BaAuInO4 (space group P21/c) by r²SCAN -> magnetization M 0.00 μB/atom
CoSbF6 (space group P4/mmm) by r2SCAN+U+rVV10 -> magnetization M 0.00 μB/atom
Ti2CoNi3ZnGa (space group R3m) by r²SCAN -> magnetization M 0.00 μB/atom
ordered Bi2Te0.5S2.5 (space group P21/c) by r2SCAN+rVV10 -> magnetization M 0.00 μB/atom
Ag2ZnRuO4 (space group Pmma) by r²SCAN -> magnetization M 0.00 μB/atom
CuMn2AlTe4 (space group I-42m) by r²SCAN -> magnetization M 0.00 μB/atom
NbWCo2 (space group P-3) by r²SCAN -> magnetization M 0.76 μB/atom
TiCoRhIn (space group F-43m) by r²SCAN -> magnetization M 0.00 μB/atom
ZnBe3Mo4N8 (space group Cm) by GGA-PBEsol -> magnetization M 0.00 μB/atom
ErMn2 (space group P63/mmc) by r²SCAN (remark: 4f moments left out) -> magnetization M 0.00 μB/atom [lab value: saturation moment per atom = 2.62 μB (C14 (MgZn2 type))]
CoTa2O7 (space group Pnma) by r2SCAN+U+rVV10 -> magnetization M 0.00 μB/atom
Ag2CuF6 (space group P21/c) by PBE0 -> magnetization M 0.00 μB/atom
lutetium pyrosilicate (space group C2/m) by r²SCAN -> magnetization M 0.00 μB/atom
CuHfMoS4 (space group Imma) by r²SCAN -> magnetization M 0.00 μB/atom
Cu20Fe2O13 (space group C2) by HSE -> magnetization M 0.00 μB/atom
La2ZnO4 (space group I4/mmm) by r²SCAN -> magnetization M 0.00 μB/atom
nickel monocarbide (space group R-3m) by r2SCAN+rVV10 (remark: the magnetic order is undecided) -> magnetization M 0.35 μB/atom
Fe2TaGa (space group Fm-3m) by r²SCAN -> magnetization M 0.00 μB/atom
Cu2RhO2F (space group Pnma) by r²SCAN -> magnetization M 0.00 μB/atom
Ni2TaSi (space group P63/mmc) by r²SCAN -> magnetization M 0.00 μB/atom
BaMn2O3 (space group Fdd2) by r²SCAN -> magnetization M 0.00 μB/atom
Ti2CrSn4 (space group Cmce) by r²SCAN -> magnetization M 0.00 μB/atom
HfCoNi4 (space group F-43m) by r²SCAN -> magnetization M 0.43 μB/atom
alpha-quartz silica by GGA-PBEsol -> magnetization M 0.00 μB/atom
Ta4Ge (space group P4/nbm) by r²SCAN -> magnetization M 0.00 μB/atom
LuMoO3 (space group P-1) by r²SCAN -> magnetization M 0.00 μB/atom
vanadium ditelluride (space group P-3m1) by r2SCAN+rVV10 -> magnetization M 0.00 μB/atom
Pt4Ge (space group Cmcm) by r²SCAN -> magnetization M 0.00 μB/atom
inverse spinel FeGa2O4 (space group Imma) by r2SCAN+U -> magnetization M 0.00 μB/atom
Tb2MgS4 (space group Pca21) by r²SCAN (remark: 4f moments left out) -> magnetization M 0.00 μB/atom
YTiO3 (space group Cc) by r2SCAN+U -> magnetization M 0.00 μB/atom [lab value: YTiO3 (orthorhombic GdFeO3-type perovskite, Pnma): saturation moment per atom = 0.16 μB (single crystal, magnetometry)]
Mn4OF6 (space group P42/nmc) by HSE -> magnetization M 0.00 μB/atom